SevenNet-0 (machine-learned potential) run on orthorhombic B3Al2Sb5 in Imm2 finished: volume = 22.1 A^3/atom
DFT-PBE run on orthorhombic Mo8N5 in Cmmm finished: electronic DOS in a window of about ±0.4 eV centered on the Fermi energy = 0.490 states/eV per atom
MACE-MPA-0 (machine-learned potential) run on monoclinic Mg6CoNi2 in P2, +2% equibiaxial strain in (001) finished: volume = 17.7 A^3/atom
PET-OMat-S (machine-learned potential) run on tetragonal mercury gallium telluride in I-4 finished: elastic stiffness constant C44 = 21.38 GPa, ν_VRH = 0.250, longitudinal sound speed in the polycrystalline material = 2.778 km/s, isotropic aggregate VS = 1.603 km/s, Debye temperature from elastic constants = 163.8 K
HSE06@PBE run on SrHfO3 in Amm2 finished: calculated E_gap = 5.60 eV; vs experiment: SrHfO3 (cubic perovskite, Pm-3m): band gap 6.1 eV
DFT-PBEsol run on hexagonal Mg5Co9P7 in P-6, +2% [0001] uniaxial strain, lateral dimensions fixed finished: nearest-neighbor distance averaged over all atoms = 2.284 Å, min. Mg–1NN distance = 2.477 Å, longest Mg–neighbour distance in the first coordination sphere = 3.136 Å
DFT (r2SCAN) run on Sr2HfGeO6 in Fm-3m (remark: doubtful) finished: me* = 0.89 m_0
PET-MAD-S 1.6 (machine-learned potential) run on monoclinic YSc2AlN4 in C2, (100) plane strained biaxially by +1.5%, remaining dimensions unchanged finished: strain energy = 7.648 meV atom⁻¹, average in-plane stress (tensile positive) = 6.828 GPa
PET-MAD-S 1.6 (machine-learned potential) run on monoclinic ordered Ta0.5Nb0.5P in Cm finished: volume = 15.8 A^3/atom
PET-MAD-S 1.6 (machine-learned potential) run on tetragonal ordered Cd0.5Hg0.5Se in P-4m2 finished: bulk modulus B = 47 GPa
HSE06@PBE run on germanium selenide, two-dimensional crystal finished: calculated E_gap = 1.25 eV
hybrid DFT (HSE06) run on trigonal PbAs2O6 in P-31m finished: calculated smallest direct gap = 3.801 eV
DFT (r2SCAN) run on Co2HfSi2 in I4/mmm, +1.6% uniaxial strain along [001] finished: electronic DOS in a window of about ±0.2 eV centered on the Fermi energy = 0.402 states/eV per atom
DFT-PBEsol run on Nb2S3Se in P3m1, at 1.5 GPa finished: electronic DOS in a window of about ±0.2 eV centered on the Fermi energy = 0.885 states/eV per atom
PBE+D3 run on CsICl2 in R-3m, +1.5% shear strain between [0001] and [1-100] finished: lowest optical phonon frequency at Γ (imaginary shown as negative) = 49.80 cm⁻¹
PET-OMAD-S (machine-learned potential) run on Ba3Ti2SnO9 in Cmmm, at 10 GPa finished: volume = 12.4 A^3/atom
PET-OMat-S (machine-learned potential) run on monoclinic Sn2Mo2S3Te5 in Pm (remark: doubtful: it includes the strain energy of another functional's geometry) finished: ΔHf = -0.25 eV atom⁻¹
DFT-PBE run on alpha-quartz germania in P3_121, uniaxially strained by +0.75% along [11-20] finished: volume = 14.4 A^3/atom; vs experiment: unstrained GeO2 (P3221): volume 13.53 Å³/atom (diffraction)
DFT-PBE run on C40 tantalum disilicide, -1.5% equibiaxial strain in (11-20) finished: electronic DOS in a window of about ±0.2 eV centered on the Fermi energy = 0.315 states/eV per atom
Tersoff (force field) run on hexagonal ordered Si0.5Ge0.5 in P6_3mc, shear strain of +4.5% between the [11-20] and [1-100] directions finished: strain energy = 7.451 meV atom⁻¹, shearing stress = 2.476 GPa
SevenNet-0 (machine-learned potential) run on MoCu2Al in F-43m (remark: without LO-TO splitting) finished: highest phonon wavenumber at q = 0 (without LO–TO splitting) = 293 cm⁻¹
MACE-MPA-0 (machine-learned potential) run on Ag2Se in Pn-3m, at 1 GPa finished: volume = 30.6 A^3/atom; vs experiment: Ag2Se (P212121) at ambient pressure: volume 19.86 Å³/atom (290 K, diffraction)
MACE-MPA-0 (machine-learned potential) run on orthorhombic ZrNiGe2 in Pmn2_1, (010) plane strained biaxially by +2%, remaining dimensions unchanged finished: strain energy = 8.710 meV atom⁻¹, average in-plane stress (tensile positive) = 3.940 GPa
DFT-PBE run on monoclinic HfGeSiO6 in P2 (remark: doubtful) finished: harmonic mean of the directional hole effective masses = 2.605 m_0